Calculated properties

Compound & Space group & Case & Method & Remark & Result & measured \\
\hline
Sr3SnGe5P6 & Cm & - & PBEsol & - & formation enthalpy -0.5 eV/atom & - \\
TaGe2 & P6222 & - & r2SCAN & - & volume 16 Å³ per atom & volume = 15.79 Å³/atom (diffraction) \\
Cu3Au4 & I4/mmm, no. 139 & - & HISS & doubtful: it relaxed to a cell whose proportions differ from the given one's by over 8% & computed band gap 0.0 eV & - \\
WMoP2As2 & Cm & +1.5% biaxial strain in the (010) plane & PET-OMat-S (machine-learned potential) & - & strain-induced change in total energy 6.102 meV per atom; mean in-plane stress σ∥ (positive = tensile) 4.084 GPa & - \\
BiTaO4 & Cmc21 & - & PBEsol & - & Debye characteristic temperature from elastic data 352.7 K & - \\
NbCsRb2O4 & Ama2, no. 40 & - & HSE06 & doubtful: it includes the strain energy of another functional's geometry & total energy with respect to the I-42m-ordered phase 18.24 meV per atom & - \\
In2AlAsSb2 & F222 & - & BEEF-vdW & - & computed band gap 0.0 eV & - \\
InAu5 & P4/mmm, no. 123 & - & r2SCAN & - & volume 18 Å³ per atom & - \\